DFT results

Crystal  Symmetry  Case  experiment  Theory  Result
Hf4NiRu3  Pmmm  99Ru Mössbauer spectrum  -  r²SCAN  average isomer shift relative to Ru metal -0.03 mm/s
cesium potassium osmium bromide (CsKOsBr₆)  C2  -  -  HSE  calculated Eg 1.64 eV
C13H10O3  P-1  -  -  r²SCAN+rVV10  mean net atomic charge of C from Bader analysis 0.23 e; mean net atomic charge of H from Bader analysis 0.06 e; mean net atomic charge of O from Bader analysis -1.18 e
lithium silver mercury bromide (LiAgHgBr₄)  Imma  -  -  r²SCAN+rVV10  VB1–VB2 splitting 0.00 eV
Co5Ni  Cm  -  -  r²SCAN  V/N 10.6 A^3/atom
Cs₂TcI₅Cl  I4mm  -  -  r²SCAN+rVV10 shifted to the HSE06 gap  no(589 nm) 2.78; refractive index n in the crystallographic c direction at λ = 589 nm 2.46
CaMnTeO6  P-31c  -  -  r²SCAN+U  avg. Bader vol. (Ca) 12.3 Å³; avg. Bader vol. (Mn) 6.7 Å³; avg. Bader vol. (Te) 8.5 Å³; avg. Bader vol. (O) 14.0 Å³
C₆H₁₁NO  C2/c  -  -  r²SCAN + spin-orbit coupling  valence-band spin splitting 0.00 meV; valence-band linear Rashba/Dresselhaus spin-splitting coefficient 0.00 eV Å; spin splitting ΔCB 0.00 meV; spin-splitting parameter α of the conduction band 0.00 eV Å
CsMn(SCN)₃  P2₁/c  -  volume = 21.58 Å³/atom (13 K, diffraction)  r²SCAN  V/N 22.6 A^3/atom
Rb2NpSe3  C2/m  -  -  r²SCAN+rVV10  ΔEf -1.61 eV atom⁻¹
NaNpP2O7  C2  -  -  HSE  calculated smallest valence-to-conduction band separation at the same k-point 3.29 eV
La₆AsP₅  C2/m  -  -  r²SCAN+rVV10  La 5d orbital occupancy per atom 1.9; La 4f orbital occupancy per atom 0.2; La 4f-band center vs. EF (occupied states) -1.14 eV; As 4s orbital occupancy per atom 1.6; As 4s-band center vs. EF (occupied states) -9.45 eV; As 4p orbital occupancy per atom 3.9